According to MACE-MPA-0 (machine-learned potential), RbNdO2 (R-3m) has a mean atomic volume of 19 Å³ per atom. As measured, it has a volume of 18.70 Å³/atom (diffraction).

At the PBEsol level, orthorhombic Cu₂GeTe₃ (Imm2, No. 44) shows a mean atomic volume of 26 Å³ per atom.

At the PBEsol level, tetragonal Ba₂CoNaN (P4/mmm, No. 123) shows a mean atomic volume of 24 Å³ per atom.

At the SG4 level, monoclinic CdGa₄Sb₄S (Cm, No. 8) shows a mean atomic volume of 28 Å³ per atom.

At the SevenNet-0 (machine-learned potential) level, orthorhombic CdSnAsP (I2₁2₁2₁, No. 24) shows a mean atomic volume of 28 Å³ per atom.

According to PET-OMat-S (machine-learned potential), Pt4NiAlCo4 (Cmmm) has a mean atomic volume of 13 Å³ per atom.

According to HSE06, monoclinic Au₄In₄TeSe₇ (Pm, No. 6) has a mean atomic volume of 30 Å³ per atom.

According to PET-OMat-S (machine-learned potential), tetragonal Ir₂CoZn (I4̄m2, No. 119) has a mean atomic volume of 13 Å³ per atom.

According to LDA, A15 Nb3Al (Pm-3n) has a mean atomic volume of 17 Å³ per atom.

According to PET-OMat-S (machine-learned potential), orthorhombic MnFe₃Co₂ (Cmmm, No. 65) has a mean atomic volume of 11 Å³ per atom.

According to PET-MAD-S 1.6 (machine-learned potential), Y3Ga (Cmmm) has a mean atomic volume of 28 Å³ per atom.

According to r2SCAN, trigonal Rh₂NiZn₃ (P3̄m1, No. 164) has a mean atomic volume of 13 Å³ per atom.